chalcopyrite CuInSe2 [I-42d]
functional: revPBE
c33: 65.6 GPa
c44: 29.5 GPa
c66: 29.4 GPa

La3Ni [Pnma]
functional: optB86b-vdW
ΔH_f: -0.19 eV atom⁻¹
expt.: formation enthalpy -52.1 kJ/mol, or -0.135 eV/atom

Li2Pt3B [P4332]
functional: PBE
volume per atom: 13.3 Å^3/atom
expt.: volume 12.84 Å³/atom (diffraction)

anatase titanium(IV) oxide
functional: PBE
highest phonon frequency as q → 0 including the nonanalytic term: 815 cm⁻¹

hexagonal close-packed osmium
functional: optB86b-vdW
volume per atom: 14.1 Å^3/atom
expt.: volume 13.98 Å³/atom (diffraction)

Nb3Ir [Pm-3n]
functional: r2SCAN
Debye temp.: 397 K
expt.: Debye temperature 409 K (polycrystal, calorimetric, low-temperature specific heat)

strontium dihydroxide [Pnma]
functional: optB86b-vdW
lattice constant a: 9.833 Å
b: 3.901 Å
c-axis lattice parameter: 6.020 Å

calcium diiodide [P-3m1]
functional: r2SCAN+D4
volume per atom: 41.1 Å^3/atom

cobalt thiophosphate [C2/m]
functional: BLYP
remark: it relaxed far from the starting structure
volume per atom: 38.9 Å^3/atom

BaGd2ZnO5 [Pnma]
functional: revPBE
net magnetic moment μ: 0.00 μB per atom

Na2In2GeSe6 [Cc]
functional: revTPSS
calculated E_g: 1.66 eV
expt.: band gap 2.47 eV (powder, UV-vis-NIR diffuse reflectance)

anti-ReO3 tricopper nitride
functional: SCAN
volume per atom: 13.4 Å^3/atom
expt.: volume 13.87 Å³/atom (diffraction)

CsCl-type PdAl
functional: optB88-vdW
volume per atom: 14.5 Å^3/atom

pyrochlore KOs2O6
functional: LDA
lattice constant a: 10.010 Å
expt.: a = 10.09 Å (beta-pyrochlore)

BaCuTeF [P4/nmm], on the r2SCAN structure
functional: PBEsol with ACBN0's U's
calculated E_g: 1.74 eV
expt.: band gap 2.3 eV (P4/nmm, 298 K, bulk)

orthorhombic gadolinium scandium oxide, r2SCAN+D3 geometry
functional: HSE06
remark: on the structure from r²SCAN+D3, of the electrons alone, at long wavelengths
optical refractive index: 2.05
optical anisotropy Δn: 0.0490
expt.: GdScO3 (Pnma): refractive index 2.17 (film, ellipsometry at 400 nm)

MnGeO3 [Pbca]
functional: B3LYP
calculated E_g: 2.98 eV

manganese selenophosphate [R-3]
functional: PBE
volume per atom: 27.1 Å^3/atom

LaNi [Cmcm]
functional: PBE
ΔH_f: -0.32 eV atom⁻¹
expt.: formation enthalpy -49.6 kJ/mol (298 K, high temperature calorimetry)

CoP2 [P21/c], on the r2SCAN structure
functional: DD-RSH-CAM
calculated E_g: 0.14 eV
expt.: band gap 0.34 eV (powder, temperature dependence of resistivity)

defect stannite HgIn2Te4
functional: rVV10
polycrystalline shear modulus G: 12.9 GPa
isotropic modulus of elasticity E: 33.7 GPa
polycrystalline Poisson's ratio ν: 0.301
c11: 39.5 GPa
c12: 26.7 GPa
c13: 21.4 GPa
expt.: C11 43.1 GPa (defect stannite, single crystal, 77 K or room temperature, ultrasonic pulse superposition), C12 25.4 GPa (defect stannite, single crystal, 77 K or room temperature, ultrasonic pulse superposition), C13 21.8 GPa (defect stannite, single crystal, 77 K, ultrasonic)

theta-copper dialuminide
functional: B3LYP
volume per atom: 15.2 Å^3/atom
expt.: volume 14.96 Å³/atom (diffraction)

CsCl-type ScAu
functional: optB88-vdW
ΔH_f: -0.88 eV atom⁻¹
expt.: formation enthalpy -152 kJ/mol

zinc-blende ZnS [F-43m]
functional: r2SCAN+D4
remark: without LO-TO splitting
top zone-centre optical mode: 279 cm⁻¹
expt.: highest zone-centre phonon 277 cm⁻¹ (Raman scattering at room temperature)

caesium thiocyanate [Pnma]
functional: r2SCANh
lattice constant a: 8.047 Å
b: 6.312 Å
c-axis lattice parameter: 8.407 Å
expt.: a = 7.978, b = 6.332, c = 8.332 Å (diffraction, on the paper's own axes)

C40 tantalum disilicide
functional: r2SCAN+rVV10
net magnetic moment μ: 0.00 μB per atom

Ba3InS4Cl [I4/mcm], after r2SCAN+rVV10 structural relaxation
functional: QSGW with the vertex
calculated E_g: 4.91 eV

Ba2YGaTe5 [Cmc21], after r2SCAN+rVV10 structural relaxation
functional: CAM-B3LYP
calculated E_g: 3.42 eV
expt.: band gap 1.08 eV (powder, diffuse reflectance)

cubic aluminium nitride [F-43m]
functional: r2SCAN
TO phonon wavenumber at the Brillouin zone centre: 664 cm⁻¹
expt.: zone-centre TO phonon 655 cm⁻¹ (zincblende)

zero-dimensional perovskite tetracesium lead hexabromide [R-3c]
functional: r2SCANh
remark: the highest of several in any direction
longitudinal optical phonon frequency at the Γ point: 127 cm⁻¹

B2 caesium bromide
functional: vdW-DF-cx
polycrystalline shear modulus G: 10.6 GPa
isotropic modulus of elasticity E: 25.9 GPa
polycrystalline Poisson's ratio ν: 0.224
c11: 31.2 GPa
c12: 7.8 GPa
c13: 7.8 GPa
expt.: shear modulus 9 GPa (polycrystal, 260 K, Hill average computed from single-crystal elastic constants), Young's modulus 23 GPa (cubic, 293 K, polycrystalline average calculated from single-crystal elastic data), Poisson's ratio 0.27, C11 30 GPa (single crystal, 298 K, adiabatic), C12 7.8 GPa (single crystal, 298 K, adiabatic)

barium zinc diphosphate [P-1]
functional: PBEsol
lattice constant a: 5.295 Å
b: 7.383 Å
c-axis lattice parameter: 7.553 Å
interaxial angle alpha: 102.54 degrees
β: 92.96 degrees
lattice angle γ: 94.24 degrees